WTe<sub>2</sub> (R3m) by PBE0@PBE -> calculated energy band gap 1.89 eV [experiment: WTe2 (1T' monolayer, Pmn21): band gap = 0.06 eV (monolayer, film, ARPES)]
Hg<sub>2</sub>Mg<sub>4</sub>Se<sub>3</sub>Te<sub>3</sub> (P3m1), neutral antisite magnesium on the mercury sublattice (MgHg) (next to 4 Te), 48-atom supercell, referenced to the pure elements by GGA-PBEsol -> defect formation enthalpy ΔH<sub>f</sub> -1.39 eV
(010) Al<sub>3</sub>BP<sub>4</sub> surface (Cm), slab thickness = 5.6 Å by PBE+D3(BJ) -> CBM depth below vacuum 4.66 eV
NbSnS<sub>2</sub> (P6<sub>3</sub>/mmc), gallium substitutional on tin (GaSn), 1-in-8 replacement by GGA-PBE -> a 3.341 Å, length of lattice vector c 17.52 Å, average nearest-neighbor distance at the 2-coordinate dopant site 2.805 Å, atomic volume change ΔΩ/Ω<sub>0</sub> -0.509 %
half-Heusler LiZnAs (F-43m) by GGA-PBE -> polycrystalline longitudinal sound velocity 4.864 km/s, transverse acoustic velocity v<sub>T</sub> in polycrystalline form 2.960 km/s, Debye temperature (elastic) 373.1 K
Al4PAs2Sb (P3m1), (11-20) surface, 10.2 Å film by r²SCAN -> surface formation energy 0.65 J m⁻²
AlNbO4 (Pnc2), (010) surface, 11.5 Å film by DFT-LDA -> IP 7.43 eV
Lu<sub>2</sub>CaS<sub>4</sub> (I4<sub>1</sub>/amd), zinc substitutional on calcium (ZnCa), 1-in-4 replacement by GGA-PBE -> a 7.913 Å, length of lattice vector c 11.25 Å, average nearest-neighbor distance at the 4-coordinate dopant site 2.457 Å, atomic volume change ΔΩ/Ω<sub>0</sub> -3.104 %
C (R-3m), substitutional nitrogen (NC), biaxial ε<sub>∥</sub> = +0.5% on (111), doping level 1/32 by GGA-PBEsol -> a 2.528 Å, length of lattice vector c 6.155 Å, average nearest-neighbor distance at the 4-coordinate dopant site 1.592 Å, atomic volume change ΔΩ/Ω<sub>0</sub> 0.057 %
(010) cotunnite-type CaF<sub>2</sub> surface, slab thickness = 3.6 Å by GGA-PBEsol (remark: doubtful: it includes the strain energy of another functional's geometry) -> surface formation energy 0.36 J m⁻² [experiment: CaF2 (Fm-3m): surface energy = 0.45 J/m² (298 K)]
kyanite (Al<sub>2</sub>SiO<sub>5</sub>) (P-1), germanium substitutional on aluminum (GeAl) (site 3 of 4), 1-in-8 replacement by GGA-PBEsol (remark: doubtful) -> cell spin magnetic moment 0.500 Bohr magnetons, max. atomic spin moment m<sub>s</sub> 0.184 Bohr magnetons
rutile-type RuO<sub>2</sub> by r²SCAN -> DOS within ~0.4 eV of E<sub>F</sub> 0.565 states/eV per atom
(010) CoFe surface (P2<sub>1</sub>/m), slab thickness = 8.0 Å by GGA-PBE -> magnetic moment 2.28 μB per atom
ordered Ba<sub>0.5</sub>Sr<sub>0.5</sub>TiO<sub>3</sub> (Cm) by HSEsol -> calculated energy band gap 3.32 eV [experiment: Ba0.5Sr0.5TiO3 (alloy, Pm-3m): optical gap = 3.2 eV (film, spin-coated at 8000 rpm on Si(100), annealed 850 C, reflectance Tauc plot)]
GeSi<sub>2</sub>O<sub>6</sub> (C2), boron substitutional on silicon (BSi), doped with 12.5% boron by GGA-PBEsol -> cell spin magnetic moment 1 Bohr magnetons, max. atomic spin moment m<sub>s</sub> 0.173 Bohr magnetons
ordered InSe<sub>0.5</sub>S<sub>0.5</sub> (P-6m2), antimony substitutional on selenium (SbSe), 1-in-8 replacement by PBE+D3(BJ) -> a 3.944 Å, length of lattice vector c 16.65 Å, average nearest-neighbor distance at the 3-coordinate dopant site 2.827 Å, atomic volume change ΔΩ/Ω<sub>0</sub> 0.893 %